Simulation summary

zinc telluride [F-43m], Ag on the Zn site (Ag_Zn), 1 of 16 replaced by DFT (PBEsol) → a-axis lattice constant 6.063 Å, average distance from the dopant site to its 4 nearest neighbors 2.694 Å, relative variation of the volume per atom 0.280 %
barium disilicide [P6/mmm] by DFT (PBEsol) → a-axis lattice constant 4.091 Å, c-axis lattice parameter 4.995 Å, mass density 4.438 g/cm^3, average nearest-neighbor distance 2.720 Å, minimum distance between any two atoms 2.362 Å; vs experimental value: a = 4.39, c = 4.83 Å (diffraction); BaSi2 (orthorhombic BaSi2 type, Pnma): density = 3.68 g/cm³
In₅P₃As₂ [Cm] by r2SCAN meta-GGA → a-axis lattice constant 14.04 Å, lattice parameter b 4.235 Å, c-axis lattice parameter 10.37 Å, β (conventional cell) 119.5 deg
Hf₂SSe₂Te [P3m1], Sb on the Te site (Sb_Te), 1 of 4 replaced by r2SCAN+D3(BJ) → a-axis lattice constant 3.742 Å, c-axis lattice parameter 12.69 Å, average distance from the dopant site to its 3 nearest neighbors 2.928 Å, relative variation of the volume per atom -0.652 %
cubic BaZrO3 [Pm-3m], Sc substituting for Zr, 1 in 8 by DFT (PBEsol) → a-axis lattice constant 4.181 Å, average distance from the dopant site to its 6 nearest neighbors 2.104 Å, relative variation of the volume per atom -0.097 %
TaNb2N3 [P21/m], F substituting for N (next to 3 Nb and 3 Ta), 8.33% F by DFT (PBEsol) → a-axis lattice constant 5.455 Å, lattice parameter b 3.080 Å, c-axis lattice parameter 7.652 Å, average distance from the dopant site to its 6 nearest neighbors 2.376 Å, relative variation of the volume per atom 1.856 %
InAlAsBi [R3m], Si on the As site (Si_As), 1 of 7 replaced by r2SCAN meta-GGA → a-axis lattice constant 4.390 Å, c-axis lattice parameter 21.70 Å, average distance from the dopant site to its 4 nearest neighbors 2.546 Å, relative variation of the volume per atom -0.267 %
CaPbSn₂ [P2/m] by DFT (PBE) → a-axis lattice constant 6.825 Å, lattice parameter b 4.900 Å, c-axis lattice parameter 10.74 Å
Mn3Co3Si2 [R-3m] by DFT (PBE) → a-axis lattice constant 3.969 Å, c-axis lattice parameter 19.82 Å
magnesium pyroborate [P-1], N on the O site (N_O) (site 1 of 5), dopant: N, 10% by DFT (PBE) → a-axis lattice constant 3.183 Å, lattice parameter b 6.269 Å, c-axis lattice parameter 9.268 Å, average distance from the dopant site to its nearest neighbor 1.416 Å, relative variation of the volume per atom 1.552 %
NbMoSe4 [Pmma] by rVV10 → a-axis lattice constant 12.96 Å, lattice parameter b 3.432 Å, c-axis lattice parameter 5.952 Å
TiPt₂Se₆ [P-3m1], P on the Se site (P_Se) (site 1 of 3), 1 of 24 replaced by PBE+D3(BJ) → a-axis lattice constant 3.680 Å, c-axis lattice parameter 15.56 Å, average distance from the dopant site to its 3 nearest neighbors 2.382 Å, relative variation of the volume per atom -1.010 %